Calculated properties

Formula, Symmetry, System, Method, Result, measured
NaAuBr2, R-3m, at 0.5 GPa, r²SCAN, lattice constant a 4.225 Å; density 6.361 g/cm³; mean distance to the nearest neighbour 2.903 Å; shortest distance from Na to its first shell of neighbours 2.952 Å; longest distance from Na to its first shell of neighbours 2.952 Å; change in volume -1.452 %, -
RePdAgIn, "F-43m, no. 216", -, GGA-PBEsol, lowest optical phonon at the zone centre (negative if imaginary) 104.3 cm⁻¹, -
Hf5Nb3N8, "P2/m, no. 10", -1% uniaxial strain along [100], GGA-PBE, "density of states within about 0.4 eV of the Fermi level 0.323 states/eV per atom; energy relative to the unstrained cell 1.223 meV/atom; uniaxial stress, positive in tension -3.325 GPa", -
SiO2, C2, -0.75% biaxial strain in the (001) plane, PET-OMat-S+D3(BJ) (machine-learned potential), volume 17 Å³/atom, unstrained SiO2 (P3221): volume = 12.56 Å³/atom (diffraction)
D019 Ti3Ga, "P63/mmc, no. 194", +4.5% shear strain between [11-20] and [0001], GGA-PBEsol, energy relative to the unstrained cell 5.965 meV/atom; shear stress 2.713 GPa, -
Na3AgS2, "Ibam, no. 72", +0.5% biaxial strain in the (001) plane, RPBE, volume 25 Å³/atom, unstrained Na3AgS2 (Ibam): volume = 23.06 Å³/atom (diffraction)
CoAs, "P63/mmc, no. 194", -, GGA-PBEsol, volume 13 Å³/atom, CoAs (Cmcm): volume = 13.43 Å³/atom (diffraction)
ordered In0.5Ga0.5P, "Pmn21, no. 31", +3% shear strain between [001] and [100], GFN1-xTB (tight binding), energy relative to the unstrained cell 1.814 meV/atom; shear stress 0.798 GPa, -
V3BiSb, "R-3m, no. 166", +1% biaxial strain in the (0001) plane, GGA-PBEsol, "density of states within about 0.2 eV of the Fermi level 1.193 states/eV per atom; energy relative to the unstrained cell 2.338 meV/atom; mean in-plane stress, positive in tension 1.841 GPa", -
ordered Al0.5Ga0.5N, "P3m1, no. 156", -, WC, mean electron effective mass 0.22 m_e, -
ordered Ba0.5Sr0.5Si2, "P2/m, no. 10", -, LDA, density of states within about 0.2 eV of the Fermi level 0.280 states/eV per atom, -
GePb2C2, "R3m, no. 160", at 1.5 GPa, rVV10, lattice constant a 3.852 Å; lattice constant c 50.91 Å; density 7.782 g/cm³; mean distance to the nearest neighbour 2.104 Å; shortest distance from Ge to its first shell of neighbours 1.968 Å; longest distance from Ge to its first shell of neighbours 2.462 Å, -
Fe2Co3Ni3, "Pmc21, no. 26", -, MACE-MPA-0 (machine-learned potential), formation energy 0.0 eV/atom, -
HfTe2I2, -, sheet, HSE06@PBE, electron affinity 3.8 eV, -
RuIrNi2Al4, "R-3m, no. 166", -, SevenNet-0 (machine-learned potential), shear modulus (Hill average) 40.92 GPa; Young's modulus (Hill average) 115.1 GPa; elastic constant C11 272.5 GPa; elastic constant C12 175.3 GPa; elastic constant C13 164.3 GPa; elastic constant C33 290.9 GPa, -
WTiO4, "P21/c, no. 14", -, MACE-MPA-0 (machine-learned potential), volume 12 Å³/atom, -